Compound, Space group, Case, Functional, Result, measured
In3GaP4, Pmm2, on the lattice of In3GaAs4, HISS+SOC, calculated Eg 1.20 eV, "In0.75Ga0.25P (P63mc): band gap = 1.6 eV (nanostructure, 10 K, photoluminescence assigned to band-to-band emission)"
MgPd₂Ag intermetallic, No. 12, -, DFT-HSE06, DOS within ~0.4 eV of EF 0.204 states/eV per atom, -